Computed values

Compound	Symmetry	System	observed	Method	Result
Ag2GeMoN4	I-4	-	-	r2SCAN	min. optical phonon freq. at Γ (imag. as negative) 56.10 cm^-1
Sr$_{2}$Mg$_{5}$Ga$_{3}$	Amm2	-	-	PBEsol	cell volume per atom 24.9 Å³/atom
Ta$_{4}$CuAgAl$_{6}$	C2/m	-	-	r2SCAN+rVV10	cell volume per atom 15.7 Å³/atom
Rb2AcBiS4	P2/m	-	-	HSE06	computed VBM–CBM gap 2.59 eV
ordered Sc$_{0.5}$Ga$_{0.5}$N	R$\bar{3}$m	+2% strain along the [0001] axis, no transverse cell relaxation	-	r2SCAN	strain energy per atom 5.591 meV/atom; σ$_{uniaxial}$ (tensile > 0) 8.735 GPa
β-tin	-	-2.4% uniaxial strain parallel to [100]	unstrained Sn (I41/amd): volume = 27.06 Å³/atom (298 K, diffraction)	HSE06	cell volume per atom 27.1 Å³/atom
ordered Sc$_{0.2}$Al$_{0.4}$Ga$_{0.4}$N	R3m	-	-	PBEsol	static dielectric constant 10.5
GeBi$_{2}$Te$_{4}$	R$\bar{3}$m	-	volume = 29.61 Å³/atom (diffraction)	GFN1-xTB (tight binding)	cell volume per atom 28.1 Å³/atom
CaLaPTe	R3m	-	-	PBEsol	bulk modulus 55 GPa
ScPdAs	F$\bar{4}$3m	-	-	SCAN	cell volume per atom 18.7 Å³/atom
PtPdAgZn	Pmmm	-	-	HSEsol	DOS within ~0.2 eV of E$_{F}$ 0.277 states/eV per atom; Fermi-surface average of v$_{F}$ 8.556 10⁵ m/s
TiMo$_{2}$CN$_{2}$	Cm	-	-	PBEsol	isotropic aggregate V$_{P}$ 9.243 km s⁻¹; shear sound speed (polycrystalline) 5.565 km s⁻¹; elastic-constant Debye temperature T$_{D}$ 856.2 K